Calculated properties

rev-vdW-DF2 run on SiSSe (space group Cmmm) finished: theoretical bandgap = 1.96 eV
r²SCAN run on barium titanium trisulfide (space group R-3c) finished: theoretical bandgap = 0.27 eV; vs measured: BaTiS3 (quasi-1D hexagonal, P63cm): band gap 0.28 eV (optical absorption)
r²SCAN run on AlInAg₂Pt₂Ti₂ (space group P-4m2) finished: theoretical bandgap = 0.00 eV
mTASK run on K3RbBeSb2 (space group R3m) finished: theoretical bandgap = 3.45 eV
GW (G0W0@HSE06) run on calcium pyroantimonate (space group C2/m) finished: theoretical bandgap = 5.60 eV; vs measured: Ca2Sb2O7 (weberite, Imma): band gap 3.9 eV
HLE17 run on palmierite-type strontium orthovanadate, -3.6% biaxial strain parallel to (0001) finished: theoretical bandgap = 3.68 eV; vs measured: unstrained Sr3V2O8 (rhombohedral, R-3m): optical gap 3.85 eV (fundamental absorption boundary, optical absorption)
mBEEF run on SrMgAl4 (space group P6/mmm), -1% uniaxial strain along [11-20] finished: theoretical bandgap = 0.00 eV
r2SCAN0+SOC run on gamma-tungstia, ε_[010] = +1%, uniaxial (remark: doubtful: the cells may differ in a second way, such as a distortion that only some of them made, so their differences needn't come from the stated change) finished: theoretical bandgap = 3.87 eV; vs measured: unstrained WO3 (monoclinic, P21/c): band gap 2.8 eV
GW (G0W0@r2SCAN) run on Zn₂HgMg₃S₂Se₄ (space group P1) finished: theoretical bandgap = 2.75 eV
HSE run on In3Al3PAs5 (space group P3m1) finished: theoretical bandgap = 1.46 eV
r2SCAN+SOC run on Mo₈W (space group I4/mmm) finished: theoretical bandgap = 0.00 eV
HISS+SOC run on PbSnAu₂Na₂O₄ (space group C2), at the lattice parameters of Ag₂Au₂SnPbO₄ finished: theoretical bandgap = 2.02 eV
r2SCAN+D3(BJ) run on GeAlSbSe (space group P3m1) finished: theoretical bandgap = 1.04 eV
HSE run on SnBa₃S₄ (space group Pmm2) finished: theoretical bandgap = 1.41 eV
DD-RSH-CAM run on NbTaSn₂O₇ (space group Cm), ε_[001] = +3%, uniaxial finished: theoretical bandgap = 3.15 eV
r2SCAN+rVV10 run on Sc₂Zn₃O₆ (space group R3m) finished: theoretical bandgap = 2.47 eV
r²SCAN run on HgGeSb₂ (space group R-3m) finished: theoretical bandgap = 0.00 eV
HSE run on GaPd (space group P2₁3), at the lattice parameters of PdAl finished: theoretical bandgap = 0.00 eV
HSE03 run on Nb₈TiHf (space group Cmmm), +4.5% biaxial strain parallel to (010) finished: theoretical bandgap = 0.00 eV
rVV10 run on InBiSb₂S₆ (space group Cm), pressurized to 4 GPa finished: theoretical bandgap = 0.62 eV
DFT-LDA run on Bi₄Zr₄Cd₃Zn (space group I4mm) finished: theoretical bandgap = 0.00 eV
GGA-PBEsol run on AuTiZr (space group I4mm) finished: theoretical bandgap = 0.00 eV
HSE03 run on MnAu5 (space group Cmmm), on the lattice of MnPd5 finished: theoretical bandgap = 0.00 eV
r²SCAN run on lead(II) titanate (space group Imma) finished: theoretical bandgap = 2.02 eV